Simulation summary

formula & symmetry & system & experimental value & functional & volume [Å³/atom] \\
\hline
spinel CoNi$_2$S$_4$ & - & at 8 GPa & - & PBEsol & 13.4 \\
ScGaO$_3$ & Pm$\bar{3}$m, cubic & - & - & SevenNet-0 (machine-learned potential) & 13.6 \\
Ti2GaAl & P4/mmm & +1.5% biaxial strain in the (001) plane & - & r²SCAN & 16.0 \\
tetragonal lead(II) titanate & - & +2.4% biaxial strain in the (001) plane & unstrained PbTiO3 (P4mm): volume = 12.63 Å³/atom (diffraction) & PET-MAD-S 1.6 (machine-learned potential) & 12.9 \\